Calculated properties

WMoS4 (space group P-6m2)
functional: GW (G0W0 from PBE)
calculated band gap: 1.33 eV
expt.: WMoS4 (alloy, P63/mmc): band gap 1.4 eV (photoluminescence at ambient conditions)

ω-titanium
functional: GFN1-xTB (tight binding)
volume per atom: 18.3 Å3/atom
expt.: Ti (P63/mmc): volume 17.64 Å³/atom (diffraction)